Formation energy: theory against experiment

elpasolite Cs2NaNpCl6. Calculations give -2.399 eV/atom with r²SCAN+rVV10. In the lab it is -2217.2 kJ/mol, or -2.298 eV/atom (formation enthalpy, 298.15 K).

antifluorite K2Se. Calculations give -1.11 eV/atom with GGA-PBE, -1.14 eV/atom with DFT-LDA, -1.299 eV/atom with r2SCAN meta-GGA, -1.218 eV/atom with PBE0 and -1.092 eV/atom with GGA-PBEsol. In the lab it is -373 kJ/mol, or -1.29 eV/atom (formation enthalpy, CaF2 structure (C1), 298 K).

CaCN2 (R-3m). Calculations give -1.022 eV/atom with r²SCANh, -0.954 eV/atom with GGA-PBEsol, -0.987 eV/atom with rev-vdW-DF2, -0.929 eV/atom with GGA-PBE and -0.899 eV/atom with HSE06 hybrid DFT. Measurements give -350.6 kJ/mol, or -0.9084 eV/atom (formation enthalpy, F5_1, 298 K) and -351.4 kJ/mol, or -0.9105 eV/atom (formation enthalpy).

farringtonite Mg3(PO4)2. Calculations give -2.762 eV/atom with PBE0, -2.694 eV/atom with GGA-PBEsol, -2.621 eV/atom with GGA-PBE, -2.481 eV/atom with revPBE and -2.754 eV/atom with HSE06 hybrid DFT. Experiment gives -3780 kJ/mol, or -3.014 eV/atom (formation enthalpy, powder, 298 K, tabulated thermochemical value) and -3790 kJ/mol, or -3.022 eV/atom (formation enthalpy).

BiTeBr (P3m1). Calculations give -0.6 eV/atom with PET-OMat-S+D3(BJ) (machine-learned potential), -0.568 eV/atom with RPA@r²SCAN, -0.508 eV/atom with GGA-PBE, -0.555 eV/atom with r²SCAN+D4 and -0.603 eV/atom with DFT-LDA. Measurements give -127.2 kJ/mol, or -0.4394 eV/atom (formation enthalpy, 298 K, from decomposition vapour pressure data).

Heusler Ni2TiGa. Calculations give -0.555 eV/atom with r2SCAN meta-GGA, -0.599 eV/atom with DFT-LDA, -0.522 eV/atom with BEEF-vdW, -0.54 eV/atom with GGA-PBE and -0.562 eV/atom with HSE06 hybrid DFT. In the lab it is -170 kJ/mol, or -0.441 eV per atom (formation enthalpy, give or take 0.023, by high-temperature direct reaction calorimetry) and -170 kJ/mol, or -0.4405 eV/atom (formation enthalpy, 298 K, direct reaction calorimetry).

NH4NO3 (P-421m). Calculations give -0.566 eV/atom with r²SCAN+rVV10. In the lab it is -363 kJ/mol, or -0.418 eV/atom (formation enthalpy, II, 291 K).

beta-ErH2 (Fm-3m). Calculations give -0.691 eV/atom with GGA-PBE and -0.807 eV/atom with r2SCAN meta-GGA. Experiment gives -49 kcal/mol, or -0.708 eV/atom (formation enthalpy, 298 K).